Calculated properties

r2SCAN+rVV10 predicts that γ-SeO2 has a volume of 13.9 Å³ per atom. In experiments on SeO2 (P42/mbc), the volume is 14.65 Å³/atom (173 K, diffraction).